Simulation summary

- RuNi2Si6 [P-3m1]: PBEsol cell parameter a 3.853 Å, unit cell dimension c 9.522 Å, volumetric mass density 5.250 g/cc, mean distance to the closest neighbouring atom 2.346 Å, minimum interatomic distance 2.314 Å
- Cd5HgS3Te3 [Pm]: PBE cell parameter a 7.685 Å, lattice parameter b 4.458 Å, unit cell dimension c 10.87 Å, volumetric mass density 5.537 g/cc, mean distance to the closest neighbouring atom 2.649 Å, conventional unit cell angle β 90.47 degrees
- SrCuSb [P6_3/mmc], point defect Sn_Sb, 1-in-8 replacement: r²SCAN cell parameter a 4.500 Å, unit cell dimension c 8.997 Å, doped-site bond distance d_avg, averaged over the 3 nearest neighbours 2.582 Å, ΔV_atom/V_atom 0.515 %
- ordered PbHf0.5Ti0.5O3 [Pmm2]: PBE cell parameter a 4.054 Å, lattice parameter b 8.011 Å, unit cell dimension c 4.287 Å
- MnFeNi [I4mm]: PBE (remark: not the ground state) cell parameter a 2.444 Å, unit cell dimension c 11.14 Å, volumetric mass density 8.464 g/cc, mean distance to the closest neighbouring atom 2.444 Å, minimum interatomic distance 2.444 Å
- MoSSe [P-6m2], point defect Cl_Se, 1-in-8 replacement: PBE+D3(BJ) cell parameter a 3.195 Å, unit cell dimension c 12.37 Å, doped-site bond distance d_avg, averaged over the 3 nearest neighbours 2.468 Å, ΔV_atom/V_atom -1.204 %
- rhombohedral GdOF: PBEsol cell parameter a 3.836 Å, unit cell dimension c 19.17 Å [expt.: a = 3.868, c = 19.269 Å (powder X-ray diffraction)]
- MgZnO2 [P-4m2], Ag substituting for Mg, 1 in 8: LDA cell parameter a 3.254 Å, unit cell dimension c 4.386 Å, doped-site bond distance d_avg, averaged over the 4 nearest neighbours 2.158 Å, ΔV_atom/V_atom 1.405 %
- ordered Sn0.1Si0.9 [Cm]: r²SCAN cell parameter a 6.801 Å, lattice parameter b 3.926 Å, unit cell dimension c 16.24 Å
- ordered Mg0.8Zn0.2O [R-3m], point defect H_O (site 3 of 3), 1-in-20 replacement: PBEsol cell parameter a 2.999 Å, unit cell dimension c 36.74 Å, doped-site bond distance d_avg, averaged over the 6 nearest neighbours 2.178 Å, ΔV_atom/V_atom 1.315 %
- C3GeSi6 [Cm], point defect Ga_C (site 1 of 3), 1-in-9 replacement: PBEsol cell parameter a 5.877 Å, lattice parameter b 3.396 Å, unit cell dimension c 14.73 Å, doped-site bond distance d_avg, averaged over the 4 nearest neighbours 2.298 Å, ΔV_atom/V_atom 6.229 %
- NbSnPtS6 [Cm]: PBE+D3(BJ) cell parameter a 12.61 Å, lattice parameter b 3.516 Å, unit cell dimension c 8.386 Å, volumetric mass density 5.566 g/cc, mean distance to the closest neighbouring atom 2.430 Å, conventional unit cell angle β 105.9 degrees
- NiCu4 [R-3m]: PBEsol cell parameter a 2.500 Å, unit cell dimension c 30.78 Å, volumetric mass density 9.358 g/cc, mean distance to the closest neighbouring atom 2.489 Å, minimum interatomic distance 2.481 Å
- TaNbO5 [Pm], point defect N_O (site 5 of 5), 1-in-20 replacement: PBE cell parameter a 3.860 Å, lattice parameter b 3.889 Å, unit cell dimension c 6.883 Å, doped-site bond distance d_avg, averaged over the 2 nearest neighbours 1.948 Å, ΔV_atom/V_atom 0.586 %
- Zr2TiN3 [P2/m], Pb substituting for Zr (site 3 of 3), 1 in 8: PBE cell parameter a 5.584 Å, lattice parameter b 3.215 Å, unit cell dimension c 7.858 Å, doped-site bond distance d_avg, averaged over the 6 nearest neighbours 2.500 Å, ΔV_atom/V_atom 3.316 %
- FeSi-type RuSi, point defect Re_Ru, Re doping level: 25%: PBE cell parameter a 4.750 Å, doped-site bond distance d_avg, averaged over the 13 nearest neighbours 2.720 Å, ΔV_atom/V_atom 1.077 %
- Pb5Sb [R32]: PBEsol cell parameter a 5.972 Å, unit cell dimension c 17.10 Å
- tetragonal SrTiO3, point defect Ni_Ti, 1-in-8 replacement: PBEsol cell parameter a 5.471 Å, unit cell dimension c 7.772 Å, doped-site bond distance d_avg, averaged over the 6 nearest neighbours 1.897 Å, ΔV_atom/V_atom -1.466 %
- TiO2 [Pnma]: PBEsol cell parameter a 5.886 Å, lattice parameter b 3.719 Å, unit cell dimension c 9.049 Å, volumetric mass density 2.678 g/cc, mean distance to the closest neighbouring atom 1.826 Å, minimum interatomic distance 1.771 Å [expt.: TiO2 (rutile, P42/mnm): density = 4.2 g/cm³]
- RhPt [R-3m]: PBEsol cell parameter a 2.728 Å, unit cell dimension c 13.28 Å
- Na2SiO3 [Cmc2_1]: PBE cell parameter a 10.62 Å, lattice parameter b 6.155 Å, unit cell dimension c 4.878 Å, volumetric mass density 2.542 g/cc, mean distance to the closest neighbouring atom 1.862 Å, Si–neighbour distance averaged over the 4 closest atoms 1.656 Å [expt.: a = 10.43, b = 6.02, c = 4.81 Å (diffraction, on the paper's own axes), density = 2.614 g/cm³]
- kesterite-type Cu2ZnSiSe4, point defect Al_Zn, 1-in-4 replacement: r²SCAN cell parameter a 5.585 Å, unit cell dimension c 10.96 Å, doped-site bond distance d_avg, averaged over the 4 nearest neighbours 2.423 Å, ΔV_atom/V_atom 1.093 %
- hcp Au [P6_3/mmc]: PBEsol cell parameter a 2.865 Å, unit cell dimension c 4.810 Å, volumetric mass density 19.13 g/cc, mean distance to the closest neighbouring atom 2.865 Å, minimum interatomic distance 2.865 Å [expt.: a = 2.9, c = 4.88 Å (diffraction); Au (native gold, Fm-3m): density = 19.3 g/cm³]
- Ca2ZnGe3H2 [Pm]: PBE cell parameter a 4.775 Å, lattice parameter b 4.160 Å, unit cell dimension c 7.197 Å